Formula & Space group & Case & Functional & Remark & Result & lab value \\
\hline
CoHfW & Fmmm & (100) plane strained biaxially by +1.5% & PBEsol & - & density of states within about 0.2 eV of the Fermi level 0.810 states/eV per atom; mean in-plane stress, positive in tension 5.617 GPa & - \\
cubic zirconium dioxide & Fm-3m & - & PBE0@PBE & - & calculated smallest direct gap 6.399 eV & ZrO2 (monoclinic, P21/c): smallest direct gap 5.3 eV (electron energy loss spectroscopy) \\
Ge4Si7Sn3 & Cm & - & PBE & - & lattice constant a 17.90 Å; lattice constant b 4.094 Å; lattice constant c 10.04 Å; density 4.116 g/cm³; mean distance to the nearest neighbour 2.449 Å; β of the conventional cell 112.3 ° & - \\
TaW3S8 & Cm & -2% biaxial strain in the (100) plane & PBE & - & calculated band gap 0.00 eV & - \\
B2Fe2NiPd & Fmm2 & - & revPBE & doubtful: it includes the strain energy of another functional's geometry & formation energy -0.12 eV per atom & - \\
InNaS2 & R-3m & (0001) plane strained biaxially by +2% & PET-MAD-S 1.6 (machine-learned potential) & - & energy relative to the unstrained cell 6.627 meV/atom; mean in-plane stress, positive in tension 2.466 GPa & - \\
ordered HfSi0.75Ge0.25 & P2/m & under an applied pressure of 10 GPa & PBEsol & - & density of states within about 0.2 eV of the Fermi level 0.378 states/eV per atom & - \\
HfSn2O6 & P-3m1 & - & PBE & doubtful & lattice constant c 9.156 Å & - \\
GeTa & P6_3/mmc & - & PBEsol & - & density of states within about 0.2 eV of the Fermi level 0.860 states/eV per atom & - \\
GeZr2O6 & C2 & - & r2SCAN0 & - & calculated band gap 7.03 eV & - \\
N6SnTi5 & C2/m & - & r²SCAN & - & density of states within about 0.4 eV of the Fermi level 0.444 states/eV per atom & - \\
lanthanum scandate (LaScO3) & P2/m & - & PBE & - & volume 14.5 Å³ per atom & LaScO3 (Pnma): volume 13.31 Å³/atom (diffraction) \\
L12 GeNi3 & Pm-3m & - & PBEsol & - & formation energy -0.35 eV per atom & formation enthalpy -117 kJ/mol \\
PtS & P42/mmc & +1% biaxial strain in the (100) plane & GFN1-xTB (tight binding) & - & lowest optical phonon at the zone centre (negative if imaginary) 75.20 cm⁻¹ & - \\
CoCuTi2 & P4/mmm & +1% uniaxial deformation along [100] & r²SCAN & - & volume 13.6 Å³ per atom & - \\
AlB7P8 & Pmm2 & - & optB88-vdW & - & electron effective mass 0.34 electron masses & - \\